{"compound": "ordered Mg₂Sn₀.₅Ge₀.₅", "space_group": "P4/mmm, tetragonal", "method": "revPBE", "remark": "without LO-TO splitting", "top optical phonon [cm⁻¹]": 293}
{"compound": "Mg1 O4 Si1 Zn1", "space_group": "Imma, orthorhombic", "method": "rigid-ion Morse (force field)", "volume [Å³ per atom]": 10}
{"compound": "C3 N1 Zr4", "space_group": "Pm3̄m, cubic", "method": "LDA", "density of states within about 0.2 eV of the Fermi level [states/eV per atom]": 0.199}
{"compound": "CsCl-type RuSi", "space_group": "Pm-3m", "method": "PBEsol", "bulk modulus [GPa]": 279}
{"compound": "O6 Sr2 Ta1 Zr1", "space_group": "P4/mmm, tetragonal", "method": "MACE-MPA-0 (machine-learned potential)", "energy of formation [eV per atom]": -3.2}
{"compound": "cuprite dicopper oxide", "system": "-0.75% biaxial strain in the (001) plane", "method": "rigid-ion Morse (force field)", "lowest optical phonon at the zone centre (negative if imaginary) [cm⁻¹]": -34.01}
{"compound": "zinc-blende aluminium phosphide", "space_group": "F4̄3m, cubic", "system": "+1.5% uniaxial strain along [001]", "method": "GFN1-xTB (tight binding)", "energy relative to the unstrained cell [meV/atom]": 1.032, "uniaxial stress, positive in tension [GPa]": 1.031}
{"compound": "Bi2TiAlO6", "space_group": "P4/mmm", "method": "r²SCAN", "energy of formation [eV per atom]": -2.2}
{"compound": "wurtzite GaSb", "space_group": "P63mc", "method": "PBEsol", "volume [Å³ per atom]": 28}
{"compound": "AlB3N3P", "space_group": "Pmm2", "method": "revPBE+D3(BJ)", "volume [Å³ per atom]": 13}
{"compound": "ordered AlP₀.₂₅As₀.₇₅", "space_group": "Pmm2, orthorhombic", "system": "on the lattice of Ga4PAs3", "method": "PBEsol", "elastic Debye temperature [K]": 409.5}
{"compound": "Ir1 Nb1 Pt1 Ta5", "space_group": "Pmm2, orthorhombic", "method": "RPBE", "density of states within about 0.2 eV of the Fermi level [states/eV per atom]": 0.728}
{"compound": "Sn4C3Ge", "space_group": "P-4m2", "method": "PET-OMAD-S (machine-learned potential)", "remark": "without LO-TO splitting", "top optical phonon [cm⁻¹]": 573}
{"compound": "ordered Ge₀.₅Si₀.₅O₂", "space_group": "Cmmm, orthorhombic", "method": "rigid-ion Morse (force field)", "bulk modulus [GPa]": 295}
{"compound": "Cl1 Cu3 S3 Te1", "space_group": "R3m, rhombohedral", "system": "+4.5% shear strain between [1-100] and [11-20]", "method": "PBEsol", "mean electron mass [electron masses]": 0.56}
{"compound": "Mg3MnO4", "space_group": "C2/m", "system": "-0.75% uniaxial strain along [001]", "method": "PBEsol", "longest distance from Mg to its first shell of neighbours [Å]": 2.129, "mean transverse strain [%]": 0.175}
{"compound": "Ni3S2", "space_group": "R32", "system": "+3% biaxial strain in the (0001) plane", "method": "MACE-MPA-0 (machine-learned potential)", "volume [Å³ per atom]": 14, "lab value": "unstrained Ni3S2 (R32): volume = 13.50 Å³/atom (diffraction)"}
{"compound": "zinc-blende gallium(III) arsenide", "space_group": "F4̄3m, cubic", "system": "-1% biaxial strain in the (110) plane", "method": "PBE", "remark": "doubtful: it includes the strain energy of another functional's geometry", "energy relative to the unstrained cell [meV/atom]": 8.387}
{"compound": "S2 Sn1 Zn1", "space_group": "Pm, monoclinic", "method": "MACE-MPA-0 (machine-learned potential)", "lowest optical phonon at the zone centre (negative if imaginary) [cm⁻¹]": 70.25}
{"compound": "hexagonal argentous oxide", "space_group": "P3̄m1, trigonal", "method": "PBE", "density [g/cm³]": 8.741, "mean distance to the nearest neighbour [Å]": 2.338, "lattice constant a [Å]": 3.195, "lattice constant c [Å]": 4.980, "mean distance from the Ag site to its 3 nearest neighbours [Å]": 2.338, "lab value": "a = 3.072, c = 4.941 Å (CdI2 type (C6), high-pressure phase); Ag2O (Pn-3m): density = 7143 kg/m³, or 7.143 g/cm³ (290 K)"}
{"compound": "Al2 Ga1 In1 Sb4", "space_group": "P4̄m2, tetragonal", "system": "+1% uniaxial strain along [110]", "method": "PBE", "volume [Å³ per atom]": 32}
{"compound": "ordered Na₀.₅Li₀.₅H", "space_group": "P4/mmm, tetragonal", "method": "GW (G0W0@PBE)", "calculated band gap [eV]": 5.8}
{"compound": "Nowotny–Juza lithium zinc phosphide", "method": "HSE06@PBE", "calculated smallest direct gap [eV]": 2.397}
{"compound": "C2 Ti1 V1", "space_group": "R3̄m, rhombohedral", "system": "+2% biaxial strain in the (11-20) plane", "method": "r²SCAN", "density of states within about 0.2 eV of the Fermi level [states/eV per atom]": 0.433, "mean Fermi velocity [10⁵ m/s]": 4.047, "energy relative to the unstrained cell [meV/atom]": 14.59, "mean in-plane stress, positive in tension [GPa]": 12.02}
{"compound": "S", "space_group": "R-3m", "method": "LDA", "density of states within about 0.2 eV of the Fermi level [states/eV per atom]": 0.433, "mean Fermi velocity [10⁵ m/s]": 15.14, "energy relative to the P3221 structure [meV/atom]": 311.3}
{"compound": "S8 Sn3 Zr1", "space_group": "R3̄m, rhombohedral", "method": "r²SCAN", "remark": "doubtful", "static permittivity": 24}
{"compound": "Ba2 O6 Ru1 Ti1", "space_group": "P4/mmm, tetragonal", "system": "+1.5% biaxial strain in the (100) plane", "method": "HSE06", "remark": "doubtful", "largest spin moment on one atom [μB]": 0.090}
{"compound": "C1 Mo1 N1 Zr1", "space_group": "P3̄m1, trigonal", "system": "-1.5% biaxial strain in the (0001) plane", "method": "PBEsol", "strain normal to the (0001) plane [%]": 1.190}
{"compound": "SnO₂ (stannic oxide)", "space_group": "R32, rhombohedral", "method": "PBE", "density [g/cm³]": 3.091, "mean distance to the nearest neighbour [Å]": 1.962, "lattice constant a [Å]": 9.508, "lattice constant c [Å]": 9.307, "mean distance from the Sn site to its 4 nearest neighbours [Å]": 1.964, "lab value": "SnO2 (cassiterite, P42/mnm): density = 7.02 g/cm³"}
{"compound": "Ge1 N4 Si2", "space_group": "Pm, monoclinic", "method": "TPSS", "calculated smallest direct gap [eV]": 3.686}
{"compound": "AgAlTe2", "space_group": "I-42d", "system": "+1.6% biaxial strain in the (001) plane, other dimensions held", "method": "rev-vdW-DF2", "mean electron mass [electron masses]": 0.09}
{"compound": "Al2 As1 Sr1 Zn1", "space_group": "P3m1, trigonal", "method": "MACE-MPA-0 (machine-learned potential)", "energy of formation [eV per atom]": -0.3}